Task: estimate the BEEF-vdW result for CsRb₃Ni₂O₄ (Amm2, no. 38) (remark: doubtful: it includes the strain energy of another functional's geometry).
Answer: formation energy from the elements -1.21 eV atom⁻¹

Experimentally, PbNb2O6 (R3m) has a volume of 13.62 Å³/atom (diffraction).
Q: What does r2SCAN+rVV10 give for PbNb2O6 (C2/m)?
A: The volume is 14.7 Å³/atom.

Task: estimate the ωB97X result for LiScSn₂O₆ (R3, no. 146).
Answer: computed bandgap 9.26 eV

Experiment gives unstrained SrO (Fm-3m) a highest zone-centre phonon of 224 cm⁻¹.
Task: estimate the r2SCAN result for rock-salt SrO (Fm-3m) (-2.4% biaxial strain in the (110) plane) (remark: without LO-TO splitting).
Answer: highest optical phonon frequency at Γ 271 cm-1

Q: What does EAM (force field) give for Zr3NiAgCuAl3 (P-6)?
A: The compression modulus is 105 GPa.

Q: What does HISS+SOC give for Ba₂HfS₄ (I4/mmm, no. 139)?
A: The computed E_g^dir is 2.154 eV.

Q: What does OFR2 give for Zn₂Cd₅Te₇ (Imm2, no. 44)?
A: The reciprocal of the direction-averaged inverse hole effective mass is 0.220 mₑ.

Q: What does r2SCAN+D3(BJ) give for 1T-hafnium(IV) selenide (under 1.5 GPa)?
A: The volume is 24.0 Å³/atom.

Task: estimate the r2SCAN+SOC result for MgZn2Ge3As6 (C2).
Answer: computed bandgap 0.00 eV

Q: What does PBEsol give for LaCuAl₂Ga (I4mm, no. 107) (biaxially strained by +3% in the (001) plane, cell otherwise fixed)?
A: The lowest Γ-point phonon frequency excluding acoustic modes (imaginary reported as negative) is 96.09 cm-1.

Task: estimate the MVS result for CuYTe2 (R3m).
Answer: reciprocal of the direction-averaged inverse hole effective mass 0.410 mₑ

Task: estimate the r2SCAN result for Rb₂TlRhF₆ (Fm-3m, no. 225).
Answer: volume 18.8 Å³/atom

When MgS (Fm-3m) at ambient pressure is measured, the volume is 17.61 Å³/atom (diffraction).
Q: What does r2SCAN give for magnesium sulphide (MgS) (P4₂/mnm, no. 136) (under 6 GPa)?
A: The volume is 16.4 Å³/atom.

Task: estimate the MEAM (force field) result for L12-ordered CoPt₃ (+1.2% [110]/[001] shear strain) (remark: without LO-TO splitting).
Answer: highest optical phonon frequency at Γ 211 cm-1

Q: What does r2SCAN give for Ca₂AgAlS₄ (I-42m, no. 121)?
A: The static dielectric constant κ is 7.1.

Task: estimate the PBEsol result for Mg2ZnO3 (Immm).
Answer: computed bandgap 2.81 eV